According to PBEsol, ZnHg3STe3 (#25) has an E_f of -0.2 eV atom⁻¹.
Experiment gives unstrained Sc3InN (Pm-3m) a volume of 17.60 Å³/atom (diffraction). According to MACE-MPA-0 (machine-learned potential), antiperovskite Sc3InN (+1% uniaxial strain along [001]) has a volume of 18 Å3/atom.
At the PET-OMAD-S (machine-learned potential) level, Ca2LaNaSe4 (#65) shows a bulk modulus K of 42 GPa.
At the rev-vdW-DF2 level, SnHfMoS6 (#156) shows a N(E) within ~0.2 eV of EF of 0.216 states/eV per atom.
At the r2SCAN level, LiYbAg2P2 (#164) shows a N(E) within ~0.2 eV of EF of 0.967 states/eV per atom, a Voigt–Reuss–Hill shear modulus of 31.92 GPa, a Hill Young's modulus EH of 84.01 GPa, a C11 of 154.7 GPa, a C12 of 64.40 GPa and a C13 of 39.11 GPa.
According to r2SCAN, Mo3Co2NiSi3 (#156) has a cell length a of 3.795 Å, a unit-cell edge length c of 10.20 Å, a volumetric mass density of 7.167 g/cm³, an average nearest-neighbor distance of 2.341 Å, a shortest Si–X distance (X in the first shell) of 2.258 Å and a longest Si–X distance (X = first-shell neighbor) of 2.808 Å.
At the GW (G₀W₀@r²SCAN) level, C20H18N4 (#2) shows a calculated Eg^dir of 3.774 eV.
At the HSE06 level, BaPb2Hf3O9 (#65) shows an E_f of -2.9 eV atom⁻¹.
At the Buckingham (force field) level, anatase (TiO2) (-2% biaxial strain in the (001) plane) shows a strain energy per atom of 12.59 meV per atom and a mean in-plane normal stress in the tension-positive convention of -9.021 GPa.
According to PET-OMAD-S (machine-learned potential), Pb2CdBi2 (#139) (remark: doubtful: the cell is unstable against strain in DFT) has a C11 of 19.45 GPa, a C12 of 30.11 GPa, a C13 of 30.79 GPa, a C33 of 55.90 GPa and a C44 of -16.84 GPa.
At the PBEsol level, TaWCr2C4 (#12) shows an E_f of -0.1 eV atom⁻¹.
According to HISS, Au5Zn4Ge (#123) (at 4 GPa) has a volume of 16 Å3/atom.
At the rev-vdW-DF2 level, In2AlGaSe6 (#160) (-1.5% uniaxial strain along [11-20]) shows an electron effective mass of 0.11 m0.
According to r2SCAN, HfPdPb (#62) has a N(E) within ~0.4 eV of EF of 0.483 states/eV per atom.
According to EAM (force field), Ti2Mo8AlNi (#2) has a volume of 16 Å3/atom.
According to PBEsol, Sr2Co3Sb4 (P-4m2) has an E_f of -0.4 eV atom⁻¹.
At the HSE06+D3 level, C2N4O4Te3 (#15) shows a calculated Eg^dir of 1.345 eV.
At the HSE06 level, Co2AlGe (#225) shows a calculated energy gap of 0.0 eV.
According to PET-MAD-S 1.6+D3(BJ) (machine-learned potential), ordered In0.75Ga0.25Se (#160) has a volume of 28 Å3/atom.
At the PBEsol level, ZrCo5 (#216) shows a bulk modulus K of 208 GPa.
According to r2SCAN, Ti2HfMoC4 (#12) (+0.75% biaxial strain in the (001) plane) has a cell length a of 10.41 Å, a unit-cell parameter b of 3.144 Å, a unit-cell edge length c of 5.382 Å, a volumetric mass density of 8.016 g/cm³, an average nearest-neighbor distance of 2.178 Å and a shortest Mo–X distance (X in the first shell) of 2.193 Å.
When UAl3 (Pm-3m) is measured, the Debye temperature is 378 K (calorimetric, compacted powder, from low-temperature T^3 term, adiabatic calorimetry). At the r2SCAN level, L12 UAl3 shows a transverse wave speed cT in a polycrystalline solid of 3.300 km/s and an elastic Debye temperature θD of 401.4 K.
According to r2SCAN, LaTa2Ge2 (I4/mmm) (-0.75% biaxial strain in the (100) plane) has a volume of 21 Å3/atom.
According to PBEsol+DMFT, TaVIr6 (#187) has a long-time d-shell moment in the paramagnet (maximum over sites) of 0.065 μ_B, a largest instantaneous d-shell magnetic moment of 1.838 μ_B and a mass enhancement m*/m of 1.030.